* In$_4$Al$_2$As$_3$Sb$_3$ (P3m1, No. 156), +1.6% strain along [11$\bar{2}$0], no Poisson relaxation: GGA-PBEsol strain energy 1.984 meV/atom, longitudinal stress in uniaxial tension (+) or compression (−) 1.377 GPa
* Na$_3$Sb (Pmm2, No. 25): LDA (remark: doubtful) avg. Fermi velocity v$_F$ 6.896 10⁵ m/s
* Ag$_5$NiSn$_2$ (Pmm2, No. 25): LAK average DOS within approximately ±0.2 eV of the Fermi level 0.374 states/eV per atom
* InGaNSb (P3m1, No. 156), (0001) biaxial strain, ε = -3%: LDA average DOS within approximately ±0.2 eV of the Fermi level 0.276 states/eV per atom, average in-plane normal stress (+ tensile, − compressive) -4.094 GPa
* Pb3Zr2O7 (I4/mmm): GGA-PBE CBM effective mass 0.39 m_0
* Li4CaB2O6 (Pnnm): GGA-PBE CBM effective mass 0.62 m_0
* LiPd2Sn2 (P4/nmm): r²SCAN (remark: doubtful) average DOS within approximately ±0.2 eV of the Fermi level 0.368 states/eV per atom
* LiLu2Pt (Fm-3m): LDA average DOS within approximately ±0.2 eV of the Fermi level 0.706 states/eV per atom, avg. Fermi velocity v$_F$ 3.156 10⁵ m/s
* fluorite-type CoSi2 (Fm-3m), -2.25% biaxial strain in the (110) plane: PET-MAD-S 1.6 (machine-learned potential) (remark: without LO-TO splitting) maximum zone-center phonon frequency (no LO-TO splitting) 356 cm⁻¹
* AgMnO$_2$ (Cmcm, No. 63), (001) biaxial strain, ε = +1%: GGA-PBEsol (remark: doubtful) average DOS within approximately ±0.2 eV of the Fermi level 0.175 states/eV per atom, spin polarization near the Fermi level 60.61 %
* CoFe (Pm$\bar{3}$m, No. 221): GGA-PBEsol (remark: without LO-TO splitting) maximum zone-center phonon frequency (no LO-TO splitting) 250 cm⁻¹
* rhombohedral TiBiFe2O6 (#146): GGA-PBE E$_{form}$ -1.6 eV atom⁻¹
* ScNbO4 (P21/c): GGA-PBEsol mean distance d$_{avg}$ of the 6 nearest atoms from the Sc site 2.155 Å
* rock salt LaN (Fm$\bar{3}$m, No. 225): GGA-PBEsol volume 18 A^3/atom; vs experiment: volume = 18.62 Å³/atom (diffraction)
* W$_2$SeTe$_3$ (P3m1, No. 156): GW (G0W0 from PBE) (remark: doubtful) theoretical bandgap energy 1.1 eV
* Ta$_5$TiN$_3$ (Cm, No. 8): MACE-MPA-0 (machine-learned potential) compression modulus 293 GPa
* MoSSe (Cm, No. 8): PBE+D3(BJ) (remark: doubtful) CBM effective mass 0.56 m_0
* TaN (P63/mmc), on the lattice of MoN: GGA-PBEsol average DOS within approximately ±0.2 eV of the Fermi level 0.265 states/eV per atom
* Al$_2$Cu (P$\bar{3}$m1, No. 164), (0001) biaxial strain, ε = -1%: WC average DOS within approximately ±0.2 eV of the Fermi level 0.221 states/eV per atom, avg. Fermi velocity v$_F$ 10.79 10⁵ m/s, strain energy 1.833 meV/atom, average in-plane normal stress (+ tensile, − compressive) -2.035 GPa
* Li$_5$PO (F$\bar{4}$3m, No. 216): MACE-MPA-0 (machine-learned potential) (remark: without LO-TO splitting) maximum zone-center phonon frequency (no LO-TO splitting) 846 cm⁻¹
* epsilon-HfH$_2$ (I4/mmm, No. 139): MACE-MPA-0 (machine-learned potential) (remark: doubtful: it relaxed to a cell whose proportions differ from the given one's by over 8%) volume 9 A^3/atom; vs experiment: volume = 8.79 Å³/atom (diffraction)
* anatase-type SnO$_2$: GGA-PBE theoretical density 5.863 g/cc, average nearest-neighbour interatomic distance 2.087 Å, a 4.056 Å, mean distance d$_{avg}$ of the 6 nearest atoms from the Sn site 2.092 Å; vs experiment: SnO2 (phase not stated): density = 6950 kg/m³, or 6.95 g/cm³ (tetragonal)
* SrBi$_2$TiO$_6$ (R32, No. 155): r²SCAN CBM effective mass 0.93 m_0
* HfSi$_7$C$_8$ (P3m1, No. 156): GGA-PBE E$_{form}$ -0.2 eV atom⁻¹